Computed values

rhombohedral tellurium disulfide (TeS2) [R-3m], +3.6% uniaxial strain along [11-20]
functional: HSEsol
computed smallest direct gap: 0.915 eV

trigonal germanium ditelluride (GeTe2) [P-3m1], on the lattice of PtTe2
functional: HISS
lowest optical phonon at the zone centre (negative if imaginary): 114.6 cm⁻¹

tetragonal LiCuGa2Se4 [I-4], +1.5% uniaxial strain along [110], other dimensions held
functional: HISS
computed band gap: 2.50 eV

beta-cristobalite silicon dioxide [I-42d]
functional: hybrid DFT (HSE06)
computed smallest direct gap: 7.604 eV
experiment: SiO2 (P42/mnm): optical gap 8.75 eV (single crystal, 290 K, optical absorption threshold)

orthorhombic Sr3SSe2 [Immm]
functional: PBEsol+D3(BJ)
remark: doubtful
mean electron effective mass: 0.35 m_e

trigonal ScGeIO6 [P312]
functional: hybrid DFT (HSE06)
remark: without LO-TO splitting
highest zone-center phonon frequency: 699 cm-1

monoclinic CdHg2ZnS4 [Cm], -0.5% uniaxial strain along [100]
functional: Stillinger-Weber (force field)
lowest optical phonon at the zone centre (negative if imaginary): 62.44 cm⁻¹

monoclinic strontium dicarbide (SrC2) [C2/c], on the lattice of BaC2
functional: DFT (LDA)
computed smallest direct gap: 2.853 eV